{"formula": "Na2SrGeS4", "sg": "R3c", "case": "with r2SCAN cell and atomic positions", "xc": "HSE06 with spin-orbit coupling", "computed direct gap Eg^dir [eV]": 3.82, "experiment": "optical gap = 3.8 eV (at an unstated temperature, from the absorption edge)"}